{"compound": "Bi2MnTe4", "space_group": "R-3m", "method": "rVV10", "remark": "without LO-TO splitting", "top zone-centre optical mode [1/cm]": 140}
{"compound": "zinc-blende CdTe", "space_group": "F-43m", "method": "HSE06 hybrid DFT", "remark": "without LO-TO splitting", "top zone-centre optical mode [1/cm]": 135, "measured": "highest zone-centre phonon 141 cm⁻¹ (Raman scattering)"}
{"compound": "rock-salt lithium hydride", "method": "vdW-DF-cx", "remark": "without LO-TO splitting", "top zone-centre optical mode [1/cm]": 599, "measured": "highest zone-centre phonon 590.4 cm⁻¹ (zone-centre TO phonon)"}
{"compound": "MgAl2O4 spinel", "space_group": "Fd-3m", "method": "revPBE", "remark": "without LO-TO splitting", "top zone-centre optical mode [1/cm]": 723, "measured": "highest zone-centre phonon 768 cm⁻¹ (cubic spinel, single crystal, confocal Raman)"}